Computed values

Task: estimate the sX-LDA result for Ga2TeS (R3m) (-2% uniaxial strain along [1-100]).
Answer: computed bandgap 0.96 eV

Q: What does rVV10 give for n-decane (C10H22) (pressurized to 1.5 GPa)?
A: The volume is 6.6 Å3/atom.
Measurements on C10H22 (P-1) at ambient pressure find a volume of 7.93 Å³/atom (150 K, diffraction).

Task: estimate the DFT-PBEsol result for Fe5PtPdNi (Immm).
Answer: net magnetization 1.82 μ_B/atom

Q: What does GW (G0W0@PBE) give for L12 TiPd3 (Pm-3m) (-3% biaxial strain in the (111) plane)?
A: The computed bandgap is 0.00 eV.

Q: What does vdW-DF-C09 give for LaPdInGa2 (Imm2) ((100) plane strained biaxially by +1.5%)?
A: The electronic density of states near the Fermi level (within about 0.2 eV) is 0.501 states/eV per atom.

Q: What does DFT-r2SCAN give for Ti5Si (R32) (pressurized to 5 GPa)?
A: The ΔV/V_0 is -3.593 %.

Task: estimate the DFT-PBEsol result for TiCo6Al6 (Immm).
Answer: formation energy -0.39 eV per atom

Task: estimate the DFT-r2SCAN result for stannic oxide (P6_222).
Answer: electron effective mass 0.36 mₑ
Experiment gives SnO2 (rutile, P42/mnm) an electron mass of 0.24 m_e.

Q: What does rVV10 give for CCl3F3Ge (C2/m)?
A: The volume is 21.1 Å3/atom.

Task: estimate the DFT-r2SCAN result for ordered Ru3Al2.5Ga1.5 (Pm).
Answer: average Ru-site bond length (first coordination sphere) 2.701 angstrom

Q: What does PET-OMAD-S (machine-learned potential) give for LuYMg6 (P4/mmm)?
A: The Hill shear modulus is 16.97 GPa, the modulus of elasticity (Hill average) is 44.73 GPa, the stiffness matrix element C11 is 56.68 GPa, the stiffness matrix element C12 is 29.25 GPa, the stiffness matrix element C13 is 39.14 GPa and the stiffness matrix element C33 is 41.55 GPa.

Q: What does DFT-PBEsol give for Sc2Cu6Ge (C2/m) (+3% uniaxial strain along [100], other dimensions held) (remark: doubtful)?
A: The energy relative to the unstrained structure is 7.929 meV/atom.